Calculated properties

At the SOGGA level, tetragonal Co1 Ga3 (P4_2/mnm) shows a volume of 14.9 Å³ per atom. In experiments on it, the volume is 15.60 Å³/atom (diffraction).